Computed values

orthorhombic SbO2At in No. 63, (001) in-plane biaxial strain of -2% / optB88-vdW (remark: doubtful: it relaxed to a cell whose proportions differ from the given one's by over 8%) / volume: 23.1 Å³ per atom
tetragonal Ti2Pt3Ga in No. 123 / rVV10 / volume: 16.3 Å³ per atom
Fr2CdH4 in I4/mmm, +5.4% shear strain between [001] and [110] / r2SCAN+D3(BJ) / energy relative to the unstrained cell: 1.314 meV/atom / shear stress: 0.391 GPa
monoclinic InAlS3 in No. 12 / r2SCAN+D3(BJ) / mean electron effective mass: 0.30 electron masses
Ca2SnSe2S2 in Pbam / vdW-DF-cx / formation energy: -1.47 eV per atom
NaAlSnPbO6 in R3 / GGA-PBEsol / shear modulus (Hill average): 70.14 GPa / Young's modulus (Hill average): 178.3 GPa / elastic constant C11: 244.5 GPa / elastic constant C12: 102.7 GPa / elastic constant C13: 70.32 GPa / elastic constant C33: 202.8 GPa
wurtzite MgTe in No. 186, at 3 gigapascals / LDA / volume: 30.5 Å³ per atom [expt.: MgTe (P63mc) at ambient pressure: volume 32.42 Å³/atom (diffraction)]
delta-AuSn / r²SCAN / calculated band gap: 0.00 eV [expt.: band gap 0 eV (B8_1, a metal, no gap)]
trigonal In2NP in No. 156 / PET-MAD-S 1.6 (machine-learned potential) / volume: 20.2 Å³ per atom
orthorhombic Ru3Ni2 in No. 65 / PET-OMat-S (machine-learned potential) (remark: without LO-TO splitting) / highest zone-center phonon frequency: 322 cm⁻¹
monoclinic Na2YScSe4 in No. 10 / r²SCAN / mean electronic relative permittivity: 5.811 / long-wavelength refractive index (mean over directions): 2.410
rhombohedral ordered Mg0.4Cd0.6S in No. 166, at the lattice parameters of Mg2Pb3S5 / PET-OMat-S (machine-learned potential) (remark: without LO-TO splitting) / highest zone-center phonon frequency: 292 cm⁻¹